MACE-MPA-0 (machine-learned potential) run on α-AgSbS2 (C2/c), +0.75% uniaxial strain along [001] finished: mean atomic volume = 24.7 A^3/atom [expt.: unstrained AgSbS2 (C2/c): volume = 23.17 Å³/atom (diffraction)]
PBE run on Ga3As2Sb (P3m1, No. 156), -2% (0001) biaxial strain finished: energy relative to the unstrained structure = 8.728 meV per atom, mean biaxial stress (tension positive) = -2.702 GPa